Task: estimate the r2SCAN meta-GGA result for rhombohedral ordered Sc0.5Ga0.5N [R-3m, #166].
Answer: atomic volume 10.5 Å3/atom

Q: What does GGA-PBEsol give for antifluorite Mg2Sn [Fm-3m]?
A: The atomic volume is 25.5 Å3/atom.
In the lab, it shows a volume of 25.80 Å³/atom (diffraction).

Task: estimate the GGA-PBE result for tetragonal Co6FeMn [P4/mmm, #123].
Answer: atomic volume 11.0 Å3/atom

Task: estimate the PET-OMAD-S (machine-learned potential) result for hexagonal cesium cadmium bromide (ε_[11-20] = +2%, uniaxial).
Answer: atomic volume 34.0 Å3/atom
In the lab, unstrained CsCdBr3 (P63mc) shows a volume of 34.87 Å³/atom (293 K, diffraction).

Q: What does DFT-LDA give for hexagonal NiSe [P63/mmc] (-1% biaxial strain in the (11-20) plane)?
A: The atomic volume is 14.2 Å3/atom.
In experiments on unstrained NiSe (P63/mmc), the volume is 15.55 Å³/atom (diffraction).

Q: What does MACE-MPA-0 (machine-learned potential) give for tetragonal Co3Ru3MoTi [P-4m2, #115]?
A: The atomic volume is 13.1 Å3/atom.

Task: estimate the GGA-PBE result for L21 Ni2MnSi.
Answer: atomic volume 11.5 Å3/atom

Task: estimate the MACE-MPA-0 (machine-learned potential) result for rhombohedral Al4AuPd [R-3m, #166].
Answer: atomic volume 18.0 Å3/atom

Task: estimate the DFT-LDA result for LuOF [R-3m].
Answer: atomic volume 11.8 Å3/atom

Task: estimate the SevenNet-0 (machine-learned potential) result for α-Cs3Sb2Cl9 [P321] (at 2 GPa).
Answer: atomic volume 31.1 Å3/atom
In the lab, Cs3Sb2Cl9 (P321) at ambient pressure shows a volume of 33.68 Å³/atom (diffraction).

Q: What does GGA-PBE give for tetragonal CoZr4As [P4/mcc, #124]?
A: The atomic volume is 19.4 Å3/atom.

Q: What does AM05 give for CoPdSi4 [R-3m] (-1% uniaxial strain along [0001])?
A: The atomic volume is 14.0 Å3/atom.

Q: What does rev-vdW-DF2 give for Mo2S3Te [P3m1] (P3m1 order with 14% unlike pairs)?
A: The atomic volume is 19.5 Å3/atom.

Q: What does PET-OMAD-S (machine-learned potential) give for HfO2 [P42/nmc] (-1.5% uniaxial strain along [100])?
A: The atomic volume is 10.8 Å3/atom.
Experimentally, unstrained HfO2 (P21/c) has a volume of 11.53 Å³/atom (diffraction).

Task: estimate the GGA-PBEsol result for InGaNSb [R3m] (-0.8% uniaxial strain along [0001]).
Answer: atomic volume 21.4 Å3/atom

Q: What does rev-vdW-DF2 give for orthorhombic ordered W0.5Mo0.5PI [Pmc2_1, #26] (pressure: 1 GPa)?
A: The atomic volume is 21.6 Å3/atom.

Task: estimate the GGA-PBEsol result for monoclinic Hg3K2Ge2S8 [C2, #5] (ε_[100] = +3%, uniaxial).
Answer: atomic volume 26.0 Å3/atom
In the lab, unstrained Hg3K2Ge2S8 (C2) shows a volume of 25.76 Å³/atom (293 K, diffraction).

Q: What does GFN1-xTB (tight binding) give for NaCl-type aluminum arsenide?
A: The atomic volume is 16.6 Å3/atom.
When AlAs (F-43m) is measured, the volume is 22.67 Å³/atom (diffraction).

Q: What does GGA-PBEsol give for monoclinic Ga6P4SbAs [Pm, #6] ((001) plane strained biaxially by -3.6%)?
A: The atomic volume is 20.6 Å3/atom.

Q: What does MACE-MPA-0 (machine-learned potential) give for rhombohedral GaIn2ScO6 [R3, #146] ((0001) plane strained biaxially by +3%)?
A: The atomic volume is 12.4 Å3/atom.

Q: What does GGA-PBE give for rhombohedral ordered Cs0.5Na0.5F [R-3m, #166]?
A: The atomic volume is 20.1 Å3/atom.

Q: What does PET-MAD-S 1.6 (machine-learned potential) give for vacancy-ordered double perovskite cesium tin(IV) chloride [Fm-3m, #225] ((001) plane strained biaxially by -1.5%)?
A: The atomic volume is 31.4 Å3/atom.
When unstrained Cs2SnCl6 (Fm-3m) is measured, the volume is 30.97 Å³/atom (diffraction).

Q: What does PBEsol+D3(BJ) give for trigonal copper(II) chloride [P-3m1, #164]?
A: The atomic volume is 18.3 Å3/atom.
Experiment gives CuCl2 (C2/m) a volume of 21.92 Å³/atom (diffraction).

Q: What does r2SCAN meta-GGA give for Ag3AsSe3 [R3c] (at 1.5 GPa)?
A: The atomic volume is 22.8 Å3/atom.
In the lab, Ag3AsSe3 (R3c) at ambient pressure shows a volume of 23.06 Å³/atom (diffraction).

Task: estimate the GFN1-xTB (tight binding) result for wurtzite SiGe [P63mc].
Answer: atomic volume 23.2 Å3/atom

Q: What does GGA-PBEsol give for tetragonal Ge2PbSiN4 [I-4, #82]?
A: The atomic volume is 13.3 Å3/atom.

Task: estimate the r2SCAN meta-GGA result for ThRu2Ge2 [I4/mmm].
Answer: atomic volume 18.2 Å3/atom

Q: What does GGA-PBEsol give for orthorhombic MoSnS4 [Imma, #74]?
A: The atomic volume is 21.8 Å3/atom.

Task: estimate the rev-vdW-DF2 result for trigonal Pt3SeS5 [P3m1, #156] ((0001) plane strained biaxially by +1.5%).
Answer: atomic volume 18.6 Å3/atom

Task: estimate the DFT-LDA result for 2H-tungsten ditelluride [P6_3/mmc, #194].
Answer: atomic volume 23.9 Å3/atom

Q: What does GGA-PBEsol give for Sn2GeSi [P-4m2] (at 3 GPa)?
A: The atomic volume is 26.4 Å3/atom.

Task: estimate the DFT-LDA result for RhO2 [Fm-3m].
Answer: atomic volume 9.3 Å3/atom